Computed values

With GGA-PBEsol, we obtain for Al2 As1 P1 (P$\bar{4}$m2, #115) a cell volume per atom of 21.7 Å³/atom.

Experiment gives Mo3Pt (Pm-3n) a volume of 15.50 Å³/atom (diffraction). Calculations on A15 Mo$_3$Pt (Pm$\bar{3}$n, #223) with PET-MAD-S 1.6 (machine-learned potential) yield a cell volume per atom of 15.5 Å³/atom.